compound	symmetry	case	functional	remark	result	measured
vanadium(IV) selenide	-	2D form, isotropic in-plane strain of +1%	GGA-PBEsol	not the ground state	mean nearest-neighbour distance 2.469 Å; separation of the outermost nuclei along the surface normal 3.143 Å; minimum first-shell distance around V 2.469 Å; longest V bond length in the first coordination shell 2.469 Å	-
ScAgCl<sub>4</sub>	P2/m, No. 10	-	PET-OMat-S+D3(BJ) (machine-learned potential)	without LO-TO splitting	highest phonon wavenumber at q = 0 (without LO–TO splitting) 316 cm^-1	-
alpha-elemental bismuth	-	-	r²SCAN	-	cell volume per atom 36.6 A^3/atom	volume 35.38 Å³/atom (diffraction)
AgTaW<sub>2</sub>	Cmm2, No. 35	-	PET-OMat-S (machine-learned potential)	-	cell volume per atom 17.0 A^3/atom	-
NiSi2	Fm-3m	-1.5% uniaxial strain along [110]	MACE-MPA-0 (machine-learned potential)	without LO-TO splitting	highest phonon wavenumber at q = 0 (without LO–TO splitting) 281 cm^-1	-
AlCd<sub>2</sub>	I4/mmm, No. 139	-	GGA-PBEsol	-	cell volume per atom 20.2 A^3/atom	-
Hg<sub>2</sub>ZnS<sub>2</sub>Se	P3m1, No. 156	uniaxial [1-100] strain of -1%	GGA-PBE	-	strain-induced change in total energy 0.327 meV/atom; uniaxial stress (tension positive) -0.423 GPa	-
Zr<sub>2</sub>N	P4<sub>2</sub>/mnm, No. 136	-	GGA-PBE	-	average DOS within approximately ±0.2 eV of the Fermi level 0.511 states/eV per atom	-
arsenic anhydride	Fdd2, No. 43	-	GGA-PBEsol	-	theoretical minimum direct energy gap 2.179 eV	-
4H-carborundum	P6<sub>3</sub>mc, No. 186	ε<sub>biax</sub> = +2.4% in the (0001) plane, all other strains zero	EDIP (force field)	-	strain-induced change in total energy 20.82 meV/atom; mean biaxial stress (tension positive) 13.01 GPa	-
Ni5AuSn2	Amm2	-4.5% uniaxial strain along [010]	PET-OMat-S (machine-learned potential)	-	strain-induced change in total energy 14.76 meV/atom; uniaxial stress (tension positive) -8.192 GPa	-
Pt<sub>2</sub>Pd<sub>2</sub>SiGe<sub>3</sub>	Pm, No. 6	-	GGA-PBE	-	average DOS within approximately ±0.2 eV of the Fermi level 0.280 states/eV per atom	-
HfPtS<sub>4</sub>	P2/m, No. 10	ε<sub>biax</sub> = +1.5% in the (100) plane, all other strains zero	PBE+D3(BJ)	-	lowest Γ-point phonon frequency excluding acoustic modes (imaginary reported as negative) -75.38 cm^-1	-
VW<sub>2</sub>CN<sub>2</sub>	Cm, No. 8	ε<sub>biax</sub> = +3% in the (010) plane	r²SCAN	-	theoretical band gap 0.00 eV	-
W<sub>4</sub>Nb<sub>3</sub>	C2/m, No. 12	-	GGA-PBEsol	-	ρ 14.74 g/cm³; mean nearest-neighbour distance 2.756 Å; cell length a 9.618 Å; cell length b 4.511 Å; c-axis length 5.294 Å; interaxial angle β in the conventional cell 95.77 deg	-
Sn<sub>2</sub>Si<sub>3</sub>Ge<sub>5</sub>	R3m, No. 160	shear strain of +2.25% between the [010] and [001] directions	GGA-PBEsol	-	strain-induced change in total energy 1.520 meV/atom; shear stress 0.906 GPa	-
PdPtGeSi	Pm, No. 6	-	PET-OMat-S (machine-learned potential)	-	modulus of rigidity (Hill average) 50.00 GPa; isotropic Young's modulus in the Voigt–Reuss–Hill (VRH) scheme 134.4 GPa	-
GaTaC2	P63mc	-	r²SCAN	-	harmonic average of the effective mass of holes over crystal directions 2.761 mₑ	-
TiTa2NbC4	Cm	-	GGA-PBEsol	-	minimum first-shell distance around Ti 2.185 Å; longest Ti bond length in the first coordination shell 2.192 Å	-
ScInN<sub>2</sub>	Cm, No. 8	-	GGA-PBE	-	theoretical band gap 0.93 eV	-
Ta<sub>3</sub>Mo<sub>3</sub>C<sub>2</sub>N	P3, No. 143	-	SevenNet-l3i5 (machine-learned potential)	-	single-crystal elastic constant C44 97.48 GPa; Poisson's ratio (Hill) 0.351; longitudinal sound velocity v<sub>l</sub> (polycrystalline) 5.427 km/s; isotropic aggregate V<sub>S</sub> 2.600 km/s; θ<sub>D</sub>^el 368.5 K	-
Y<sub>2</sub>Ga<sub>3</sub>AlN<sub>6</sub>	P3m1, No. 156	constrained to the Sc<sub>2</sub>Ga<sub>3</sub>AlN<sub>6</sub> lattice	GGA-PBEsol	-	theoretical band gap 0.85 eV	-
InBN2	Aem2	-	r²SCAN+rVV10	-	electron effective mass m* 0.47 mₑ	-
Ba<sub>2</sub>TiSnO<sub>6</sub>	Fm-3m, No. 225	ε<sub>biax</sub> = +1.6% in the (001) plane	r²SCAN	-	strain-induced change in total energy 6.458 meV/atom; mean biaxial stress (tension positive) 4.975 GPa	-